First-principles data

At the PBE+D3(BJ) level, rhombohedral Bi2Se3 (space group R-3m) (remark: without LO-TO splitting) shows a highest zone-center phonon of 178 cm-1. Experimentally, it has a highest zone-centre phonon of 178.2 cm⁻¹ (rhombohedral tetradymite, single crystal, 10 K, Raman scattering).
At the PBE+rVV10L level, NiAs-type CrSb (space group P63/mmc) (+1% uniaxial strain along [11-20]) shows a density of states within about 0.2 eV of the Fermi level of 0.563 states/eV per atom, a mean Fermi velocity of 4.622 10⁵ m/s, a spin polarisation near the Fermi level of 31.97 % and a largest spin moment on one atom of 2.863 μB. Experimentally, CrSb (P63/mmc) has an ordered moment of 2.48 μB (for Cr, give or take 0.13, at 1.5 K, by neutron diffraction, on a single crystal).
According to DFT-PBE, TiV₂NbO₈ (space group Pmmm, #47) has a volume of 11 Å³/atom.
At the GFN1-xTB (tight binding) level, 3C-silicon carbide (uniaxial strain ε = -0.75% along [110]) shows a calculated band gap of 1.9 eV. Experiment gives unstrained SiC (3C, F-43m) a band gap of 2.36 eV (approximate).
At the DFT-PBEsol level, BaSrPI (space group R3m, #160) shows a density of 4.384 g/cm³, a mean distance to the nearest neighbour of 3.173 Å, a lattice constant a of 4.578 Å, a lattice constant c of 23.97 Å and a mean distance from the P site to its 6 nearest neighbours of 3.084 Å.
At the revPBE level, rhombohedral antimony ((0001) biaxial strain, ε∥ = +3.6%, ε⊥ = 0) shows a calculated band gap of 0.0 eV. As measured, unstrained Sb (amorphous) has a band gap of 0.1 eV.
At the PBE0@PBE level, a 2D sheet of MgPbO₂ (biaxially strained in plane by +1.5%) shows a calculated smallest direct gap of 5.069 eV.
At the vdW-DF-C09 level, Ni₂GeSi (space group Pmn2₁, #31) shows a density of states within about 0.2 eV of the Fermi level of 0.295 states/eV per atom.
According to DFT-PBEsol, K₄As₃ (space group Cmcm, #63) has a calculated band gap of 0.0 eV.
At the DFT (LDA) level, BaFCl (space group F-43m) shows a calculated band gap of 5.8 eV.
According to rSCAN, NdAu₂Sn₂ (space group I4/mmm, #139) has a formation energy of -0.6 eV/atom.
At the AM05 level, stishovite (SiO2) (space group P42/mnm) shows a volume of 8 Å³/atom. In experiments on SiO2 (P42/mnm), the volume is 7.75 Å³/atom (diffraction).
According to PET-OMat-S+D3(BJ) (machine-learned potential), GaBP₂ (space group R3m, #160) ((0001)-plane biaxial strain: -4.5%) (remark: without LO-TO splitting) has a highest zone-center phonon of 726 cm-1.
At the DFT-PBEsol level, YNbCS (space group R3m, #160) (pressure: 3 GPa) shows a density of states within about 0.2 eV of the Fermi level of 0.274 states/eV per atom and a mean Fermi velocity of 3.557 10⁵ m/s.
According to PBE+U, GdRh₂As₂ (space group P4/nmm, #129) has a lattice constant a of 4.246 Å and a lattice constant c of 10.07 Å.
At the DFT-PBEsol level, CoCuAl₂ (space group P4/mmm, #123) shows a density of states within about 0.2 eV of the Fermi level of 0.484 states/eV per atom and a mean Fermi velocity of 4.419 10⁵ m/s.